Computed values

Within DFT-HSE06, the (001) facet of SbAlTe<sub>3</sub> (P-1) (film thickness 21.5 Å) is found to have a computed minimum direct band gap of 0.281 eV.
The (010) facet of Al<sub>4</sub>InPAs<sub>4</sub> (Cm) (film thickness 6.1 Å) was studied in DFT-r2SCAN, where its computed minimum direct band gap equals 0.946 eV.
Within DFT-PBEsol, SrBe2PAs (I4mm) is found to have a computed minimum direct band gap of 0.582 eV.
Within sX-LDA, the (100) facet of Ga<sub>2</sub>In<sub>3</sub>P<sub>5</sub> (I-4m2) (film thickness 4.0 Å) is found to have a computed minimum direct band gap of 1.806 eV.
The (100) facet of Zn<sub>2</sub>Hg<sub>3</sub>Te<sub>5</sub> (Imm2) (film thickness 4.5 Å) was studied in DFT-HSE06, where its computed minimum direct band gap equals 2.358 eV.
Within rVV10, a sheet of Bi<sub>2</sub>Se<sub>2</sub>Te (R3m) (1L) is found to have a computed minimum direct band gap of 1.077 eV. In the lab, bulk Bi2Se2Te (alloy, R-3m) shows a band gap of 0.25 eV (ARPES at 10-80 K).
The (100) surface of NaCdPS4 (I-4) (12.8 Å film) was studied in DFT-PBEsol, where its computed minimum direct band gap equals 2.483 eV.
The (110) facet of RbCsTe<sub>3</sub> (Cmc2<sub>1</sub>) (film thickness 13.7 Å) was studied in HSE12, where its computed minimum direct band gap equals 1.825 eV.